PET-OMat-S (machine-learned potential) gives orthorhombic YScGaN₃ (space group Imm2) an E_form of -1.16 eV per atom.

Experimentally, SnS (Pnma) has a formation enthalpy of -100 kJ/mol, or -0.52 eV per atom. vdW-DF-C09 gives TlI-type SnS an E_form of -0.70 eV per atom.

DFT-LDA predicts that trigonal Ti₅TaSiC₃ (space group P3m1) has an E_form of -0.57 eV per atom.

PET-OMAD-S (machine-learned potential) gives Ta6V2Au (space group Immm) an E_form of 0.00 eV per atom.

DFT-LDA gives La2InGa (space group P4/mmm) (remark: doubtful: it includes the strain energy of another functional's geometry) an E_form of -0.54 eV per atom.

DFT-LDA predicts that tetragonal ScPd₅In₂ (space group I4/mmm) (remark: doubtful: it includes the strain energy of another functional's geometry) has an E_form of -0.68 eV per atom.

SevenNet-l3i5 (machine-learned potential) predicts that Rh5RuAl6 (space group Cmmm) has an E_form of -1.07 eV per atom.

DFT-LDA gives stannite Cu2ZnGeSe4 (space group I-42m) (remark: doubtful: it includes the strain energy of another functional's geometry) an E_form of -0.33 eV per atom.

r²SCAN gives tetragonal Hf₂RhAu₃ (space group P4mm) an E_form of -0.74 eV per atom.

PET-OMAD-S (machine-learned potential) gives Zn2PN3 (space group Cmc21) an E_form of -0.52 eV per atom.

DFT-LDA predicts that tetragonal BaAu₄Bi₄ (space group I4/m) has an E_form of -0.16 eV per atom.

PET-OMat-S (machine-learned potential) predicts that cubic CoCuSb (space group F-43m) has an E_form of 0.27 eV per atom.